Calculated properties

compound	space group	experimental value	theory	remark	volume per atom [Å³ per atom]
Rb2SrSn2S4	C2/m	-	PET-OMAD-S (machine-learned potential)	-	29.5
Pb$_8$Sc$_3$Zr$_5$	Cm, #8	-	PET-OMAD-S (machine-learned potential)	-	24.1
CdMg$_2$S$_2$Se	Cmc2$_1$, #36	-	DFT (r2SCAN)	-	24.6
PSbSnSr$_2$	Cm, #8	-	DFT-PBEsol	-	30.2
Br$_2$Yb	Pbca, #61	Br2Yb (Pnnm): volume = 33.46 Å³/atom (diffraction)	DFT (r2SCAN)	-	29.5
sodium actinium lead selenide NaAcPb2Se4	I-4m2	-	SevenNet-l3i5 (machine-learned potential)	-	30.1
CuIr$_8$	I4/mmm, #139	-	PET-OMAD-S (machine-learned potential)	-	13.8
Cd$_2$HgTe$_3$	Cc, #9	-	DFT (r2SCAN)	-	35.3
S$_2$Se$_4$SnZr$_2$	Cm, #8	-	MACE-MPA-0+D3(BJ) (machine-learned potential)	-	23.8
TaMnCoAl	F-43m	-	DFT-PBEsol	-	12.7
S$_2$Te$_2$Y$_3$	C2/m, #12	-	r²SCAN+rVV10	-	27.6
Ag$_2$BaS$_2$Se$_2$Sn	C2, #5	-	PET-OMAD-S (machine-learned potential)	-	25.7
InAlGaNAs2	P1	-	PET-OMat-S (machine-learned potential)	-	20.4
KNaMoO2F4	P4/nmm	-	hybrid DFT (HSE06)	-	16.8
BiFe$_2$O$_8$Sb	Immm, #71	-	PET-OMat-S (machine-learned potential)	not the ground state	12.1
CoNb$_2$Rh	C2/m, #12	-	r²SCAN+rVV10	-	14.8
Mg$_2$STe	P3m1, #156	-	PET-MAD-S 1.6 (machine-learned potential)	-	27.8
GaInLa$_4$Rh$_4$	C2/m, #12	-	SevenNet-l3i5 (machine-learned potential)	-	23.1
LiAgMn2Zr2S8	Imm2	-	DFT (r2SCAN)	not the ground state	20.5
Ba4Mg4Ag4Al3Ga	R3m	-	DFT (r2SCAN)	-	29.2
AsIn$_5$Sb$_2$SnTe	P1, #1	-	DFT (r2SCAN)	-	34.3
Ga$_6$LaNi$_3$Pt	Amm2, #38	-	SevenNet-0 (machine-learned potential)	-	16.0
As$_3$Ba$_4$Cd$_2$P	Cm, #8	-	DFT-PBEsol	-	31.3
Cu$_4$Ti	Pnma, #62	-	DFT-PBEsol	-	12.2
FeO$_6$OsSr	P312, #149	-	HSEsol	doubtful	12.9
In$_3$Se	C2/m, #12	-	DFT (r2SCAN)	-	26.7
AlNbO$_4$	I4$_1$md, #109	-	DFT (r2SCAN)	-	10.3
Ca$_2$MgRh$_2$	C2/m, #12	-	HISS	-	21.3
LaNi$_4$Sc	P6/mmm, #191	-	BEEF-vdW	-	17.3
F$_3$Li$_2$Rb	I4/mmm, #139	-	DFT (r2SCAN)	-	12.0
TaW2Ga4	C2/m	-	DFT (r2SCAN)	doubtful: a label or description may not fit the structure that was computed	15.5
AcLaSe$_2$Te$_2$Tl$_2$	P2/m, #10	-	hybrid DFT (HSE06)	-	37.0